Computed values

WO2(SeO3) (P21/c) / r²SCAN+D4 / shear modulus: 30 GPa / Young's modulus: 75 GPa
Cu3Ta7O19 (copper tantalum oxide) (P63/m, no. 176) / r²SCAN+U / theoretical least direct gap: 2.11 eV
L12 Ni3Sn (Pm-3m, no. 221) / r²SCAN, quasi-harmonic to first order / mean linear thermal expansion at 300 K by r2SCAN: 12.0 10⁻⁶/K / mean linear thermal expansion from 300 to 1000 K by r2SCAN: 12.7 10⁻⁶/K / mean Grüneisen parameter at 300 K by r2SCAN: 2.10 / thermal pressure coefficient at 300 K by r2SCAN: 6.58 MPa/K
Zn4As8O7 (P3), carriers: electrons / HSE / electron mass in HSE06, in the lightest direction: 0.23 mₑ / assured density-of-states mass of the electrons in HSE06: 1.28 mₑ / complexity factor of the electrons in HSE06: 6.9 / assured complexity factor of the electrons in HSE06: 6.9 / least vertical distance from the electrons' band to the next, near its edge, in HSE06: 0.49 eV / least vertical distance from the electrons' band to the next, near its edge, in HSE06, up to 5 eV: 0.49 eV
Rb3Ba2W2O8(AsO4) (P1, no. 1) / r²SCAN0 / theoretical least direct gap: 6.37 eV / density: 4.71 g/cm³
half-Heusler MgAuSn (F-43m) / GGA-PBEsol / formation energy: -0.47 eV per atom
Ag3In8Ga intermetallic (P422, no. 89) / r²SCAN, from the optical spectrum / plasma energy of the free electrons: 6.76 eV
CaHf3S6 (calcium hafnium sulfide) (C2/m, no. 12), (131) surface plane / GGA-PBEsol / work function: 4.02 eV
CoZn3 (R3) / r²SCAN / volume: 12.9 Å³ per atom
tetragonal pentatantalum trisilicide / r²SCAN / volume: 15.8 Å³ per atom [lab value: volume 15.44 Å³/atom (diffraction)]
Be2N (R-3m) / r²SCAN+D3 / density: 2.17 g/cm³ / energy above competing phases: 558 meV/atom / states at Fermi level: 0.21 per eV per atom
AlNbO3 (aluminum niobium oxide) (Pmn21, no. 31) / HSE / theoretical least direct gap: 2.22 eV